First-principles data

GGA-PBEsol run on ordered FeS0.5Se0.5 [P-6m2, #187] finished: ΔEf = -0.26 eV/atom
DFT-LDA run on Mg3Sb2 [Pn-3m] finished: V/N = 28.8 Å³ per atom; vs lab value: Mg3Sb2 (P-3m1): volume 26.18 Å³/atom (diffraction)
r²SCAN run on δ2-MoN, under biaxial strain of +2.25% in the (11-20) plane, other dimensions fixed finished: mean nearest-neighbor separation = 2.207 angstrom, shortest N–X distance (X in the first shell) = 2.207 angstrom, longest N bond length in the first coordination shell = 2.213 angstrom
GGA-PBEsol run on monoclinic ZrO2 [P2_1/c, #14] finished: calculated lowest direct band-gap energy E_dir = 3.647 eV; vs lab value: smallest direct gap 5.3 eV (monoclinic, electron energy loss spectroscopy)
PBE+D3(BJ) run on TaSn2Se6 [P-3m1] finished: ΔEf = -0.47 eV/atom
Stillinger-Weber (force field) run on S1 Se4 Te1 Zn6 [P3m1, #156] (remark: without LO-TO splitting) finished: highest-frequency Γ mode without LO–TO splitting = 426 cm^-1
rev-vdW-DF2 run on Bi2 Ge1 Sb2 Te7 [P-3m1, #164], uniaxial strain ∥ [11-20]: +3% finished: V/N = 32.7 Å³ per atom
MEAM (force field) run on Co2 Mn3 Ni7 [P2/m, #10], -1.6% (001) biaxial strain finished: V/N = 11.1 Å³ per atom
PET-MAD-S 1.6 (machine-learned potential) run on Al2 In3 N6 Sc1 [P31m, #157], uniaxial strain ∥ [11-20]: -0.8% finished: V/N = 13.5 Å³ per atom
r²SCAN run on zinc-blende TaC (remark: without LO-TO splitting) finished: highest-frequency Γ mode without LO–TO splitting = 642 cm^-1
GGA-PBE run on Ge1 O2 [Ima2, #46] finished: calculated electronic band gap = 3.65 eV; vs lab value: Ge1 O2 (rutile, P42/mnm): band gap 4.68 eV (10 K, optical absorption)
GGA-PBE run on SrPbTi2O6 [Pmm2], at 8 GPa (remark: doubtful) finished: electron band mass = 0.66 m_e